Simulation summary

1. gahnite (ZnAl2O4), -2.25% uniaxial strain along [110]: PET-OMAD-S (machine-learned potential) volume 9 A^3/atom; vs observed: unstrained ZnAl2O4 (Fd-3m): volume = 9.46 Å³/atom (diffraction)
2. Pb3SnSe4 [R-3m]: r2SCAN volume 29 A^3/atom
3. CsK2Br3 [I4/mmm]: r2SCAN volume 41 A^3/atom
4. Al5N2P3 [R3m]: PET-OMAD-S (machine-learned potential) volume 16 A^3/atom
5. HgZn3S2Te2 [R3m]: rev-vdW-DF2 volume 26 A^3/atom
6. Cs2Rb6Te3Se [Fmm2]: N12 volume 52 A^3/atom
7. ZrNiSi2 [P4/nmm]: PET-OMAD-S (machine-learned potential) volume 15 A^3/atom
8. Ta5Fe [P4/mmm], -1.2% biaxial strain in the (100) plane: HSE06 volume 17 A^3/atom
9. NaICl2 [P6_3/mmc]: PET-OMat-S (machine-learned potential) volume 34 A^3/atom
10. Sr2Sc2O5 [P4/mmm]: SCAN+rVV10 volume 14 A^3/atom
11. SrSeO4 [I4_1/a]: r2SCAN+D4 volume 14 A^3/atom; vs observed: SrSeO4 (P21/c): volume = 14.52 Å³/atom (diffraction)
12. VCo2Zn [Fm-3m]: r2SCAN volume 11 A^3/atom